crystal & space group & system & method & result & observed \\
\hline
cotunnite strontium fluoride & - & - & LDA & lowest zone-centre optic mode frequency (negative when imaginary) 61.93 cm^-1 & - \\
WNb$_4$ & I4/m, No. 87 & (001) plane strained biaxially by +1.5%, remaining dimensions unchanged & rev-vdW-DF2 & N(E) within ~0.2 eV of E$_F$ 1.207 states/eV per atom; strain energy 10.87 meV/atom; average in-plane stress (tensile positive) 6.068 GPa & - \\
ordered Ga$_{0.25}$Al$_{0.75}$N & R3m, No. 160 & pressure: 8 GPa & MS2 & calculated electronic band gap 3.19 eV & Ga0.25Al0.75N (alloy, P63mc): band gap 5.2 eV (film, doped, 295 K, photoluminescence) \\
CdCaNH & P6$_3$mc, No. 186 & - & r²SCAN & formation energy from the elements -0.44 eV per atom & - \\
Cu$_2$MoTi$_3$ & P$\bar{3}$m1, No. 164 & - & PBEsol & elastic stiffness c33 269.3 GPa; elastic stiffness c44 33.96 GPa; ħω_p (directional average) 3.803 eV; intraband plasma energy for polarisation parallel to the basal plane 3.796 eV; intraband plasma energy for polarisation parallel to the c axis 3.818 eV; ρ × λ (directional average) 10.01 10⁻¹⁶ Ω m² & - \\
Ga$_3$Cu$_2$Y & P6/mmm, No. 191 & - & HSEsol & N(E) within ~0.2 eV of E$_F$ 0.225 states/eV per atom & - \\
lithium hexafluoroplumbate (Li$_2$PbF$_6$) & P$\bar{3}$1m, No. 162 & - & SevenNet-l3i5 (machine-learned potential) & lowest zone-centre optic mode frequency (negative when imaginary) 131.5 cm^-1 & - \\
ordered Zr$_{0.5}$Ti$_{0.5}$Se$_3$ & Pm, No. 6 & - & r2SCAN+D3(BJ) & ρ 5.578 g cm⁻³; average nearest-neighbor distance ⟨d$_{NN}$⟩ 2.497 Å; lattice constant a 5.375 Å; unit-cell parameter b 3.656 Å; unit-cell edge length c 9.368 Å; conventional unit cell angle β 97.54 ° & - \\
SnAlCuSe$_4$ & I$\bar{4}$, No. 82 & biaxially strained by -2% in the (001) plane & PBEsol & volume per atom 23.7 A^3/atom & - \\
Zr3ZnPtNiAl3 & P-6 & - & HSEsol+SOC & calculated electronic band gap 0.00 eV & - \\
hexagonal H$_4$NF & - & pressure: 9 GPa & r²SCAN & volume per atom 7.5 A^3/atom & H4NF (P63mc) at ambient pressure: volume 10.17 Å³/atom (diffraction) \\
HfNaS$_2$ & R$\bar{3}$m, No. 166 & - & PBEsol & ρ × λ (directional average) 17.72 10⁻¹⁶ Ω m²; (ρλ)_ab 12.32 10⁻¹⁶ Ω m²; ρ × λ parallel to the c axis 143.8 10⁻¹⁶ Ω m²; Hill-averaged Poisson ratio 0.244; v$_L$ (polycrystal) 4.565 km s⁻¹; transverse elastic wave velocity in the polycrystal 2.657 km s⁻¹ & - \\